Calculated properties

Within rVV10, BrCl2I3Y2 [#1] is found to have a formation energy of -2.09 eV/atom. Cd5SSe3Te [#160] was studied in Stillinger-Weber (force field), where its lowest optical phonon at the zone centre (negative if imaginary) equals 38.08 cm⁻¹. HgSiSr [#194] (+1.6% strain applied along the [0001] axis) was studied in SOGGA, where its lowest optical phonon at the zone centre (negative if imaginary) equals 50.36 cm⁻¹. Ba3P2O2Se6 [P-3m1] was studied in PBEsol, where its elastic constant C33 equals 91.32 GPa, its elastic constant C44 equals 15.48 GPa, its Poisson's ratio (Hill average) equals 0.333, its longitudinal speed of sound in a polycrystal equals 3.184 km/s, its transverse speed of sound in a polycrystal equals 1.591 km/s and its elastic Debye temperature equals 177.8 K. Within r2SCAN, PdPtSc2Zn [#8] is found to have a computed band gap of 0.00 eV. Within vdW-DF3-opt1, Ca3GeO [#74] (remark: doubtful: the gap is so narrow that the bands may be crossed or inverted) is found to have a computed band gap of 0.09 eV. In the lab, it shows a band gap of 0.8 eV (powder, diffuse reflectance). Within vdW-DF3-opt2, Al2BInSb4 [#160] is found to have a density of states within about 0.2 eV of the Fermi level of 0.067 states/eV per atom. BaCoIr2 [#160] was studied in r2SCAN+rVV10, where its density of states within about 0.2 eV of the Fermi level equals 0.523 states/eV per atom, its mean Fermi velocity equals 3.994 10⁵ m/s, its spin polarisation near the Fermi level equals -19.45 % and its largest spin moment on one atom equals 1.867 μB.